DFT results

PbSi4C5 (I-4m2) was studied in GFN1-xTB (tight binding) (remark: without LO-TO splitting), where its highest zone-center phonon equals 733 cm⁻¹.

CaAuAs (P-6m2) (+4.5% uniaxial strain along [1-100], other dimensions held) was studied in optPBE-vdW (remark: without LO-TO splitting), where its highest zone-center phonon equals 148 cm⁻¹.

Within PET-OMat-S+D3(BJ) (machine-learned potential), alpha-gallium(II) telluride (remark: without LO-TO splitting) is found to have a highest zone-center phonon of 277 cm⁻¹. Experiment gives GaTe (C2/m) a highest zone-centre phonon of 284 cm⁻¹ (Raman scattering).

Within GFN1-xTB (tight binding), In4GaP4Sb (Imm2) (at 6 GPa) (remark: without LO-TO splitting) is found to have a highest zone-center phonon of 401 cm⁻¹.

Pt5Ta (Cmmm) (at 2 GPa) was studied in EAM (force field) (remark: without LO-TO splitting), where its highest zone-center phonon equals 163 cm⁻¹.

CuTi3 (Pm-3n) was studied in DFT (r2SCAN) (remark: without LO-TO splitting), where its highest zone-center phonon equals 300 cm⁻¹.

Within PET-OMat-S (machine-learned potential), AlHf2N3 (Immm) (remark: without LO-TO splitting) is found to have a highest zone-center phonon of 644 cm⁻¹.

Within PET-OMat-S (machine-learned potential), Sc10CuAu (I4/mmm) (remark: without LO-TO splitting) is found to have a highest zone-center phonon of 200 cm⁻¹.

IrLaCa (P3m1) was studied in DFT (r2SCAN) (remark: without LO-TO splitting), where its highest zone-center phonon equals 180 cm⁻¹.

Within DFT (LDA), ZnPt2Rh (Cmmm) (-3% (001) biaxial strain) (remark: without LO-TO splitting) is found to have a highest zone-center phonon of 265 cm⁻¹.

Within SOGGA11, wurtzite boron phosphide (uniaxial strain ∥ [0001]: -3.6%, transverse dimensions constant) (remark: without LO-TO splitting) is found to have a highest zone-center phonon of 848 cm⁻¹. Experiment gives unstrained BP (zinc blende, F-43m) a highest zone-centre phonon of 794 cm⁻¹ (300 K, Raman scattering).

ordered AgBS0.5TeSe0.5 (C2) was studied in PET-MAD-S 1.6 (machine-learned potential) (remark: without LO-TO splitting), where its highest zone-center phonon equals 613 cm⁻¹.

Within rVV10, SnNbHfS6 (R3) (remark: without LO-TO splitting) is found to have a highest zone-center phonon of 338 cm⁻¹.

PtRh4 (I4/m) (cell parameters taken from Rh4Ni) was studied in MACE-MPA-0 (machine-learned potential) (remark: without LO-TO splitting), where its highest zone-center phonon equals 226 cm⁻¹.

Within PET-OMAD-S+D3(BJ) (machine-learned potential), Sn4GeS4Se6 (P3m1) (remark: doubtful: it relaxed to a cell whose proportions differ from the given one's by over 8%; without LO-TO splitting) is found to have a highest zone-center phonon of 326 cm⁻¹.

ordered In0.8Ga0.2P (R3m) was studied in PET-MAD-S 1.6 (machine-learned potential) (remark: without LO-TO splitting), where its highest zone-center phonon equals 365 cm⁻¹.

Within DFT (r2SCAN), ordered Si0.5Ge0.5 (Cm) (remark: without LO-TO splitting) is found to have a highest zone-center phonon of 484 cm⁻¹. In experiments on Si0.5Ge0.5 (diamond-type random alloy, Fd-3m), the highest zone-centre phonon is 490 cm⁻¹ (film, 300 K, Raman scattering).

triiron aluminide (Fe3Al) (Fm-3m) (+2% (001) biaxial strain) was studied in MEAM (force field) (remark: without LO-TO splitting), where its highest zone-center phonon equals 344 cm⁻¹.

Within DFT (r2SCAN), Ag3NbSe2Te2 (Cmm2) (remark: without LO-TO splitting) is found to have a highest zone-center phonon of 285 cm⁻¹.

Within hybrid DFT (HSE06), InNaLi2Cl6 (R3) ((10-10) plane strained biaxially by -2.4%, remaining dimensions unchanged) (remark: without LO-TO splitting) is found to have a highest zone-center phonon of 293 cm⁻¹.

Within DFT-PBEsol, TaTi2YO8 (I-4m2) (remark: without LO-TO splitting) is found to have a highest zone-center phonon of 889 cm⁻¹.

Within DFT (r2SCAN), Al4InNAs4 (R3m) (cell parameters taken from InGa4NAs4) (remark: without LO-TO splitting) is found to have a highest zone-center phonon of 701 cm⁻¹.

Within hybrid DFT (HSE06), ordered Sr0.5Ca0.5AgAuSi2 (C222) (remark: without LO-TO splitting) is found to have a highest zone-center phonon of 433 cm⁻¹.

Within HSE12, InCu3 (I4/mmm) (cell parameters taken from Cu3Al) (remark: without LO-TO splitting) is found to have a highest zone-center phonon of 262 cm⁻¹.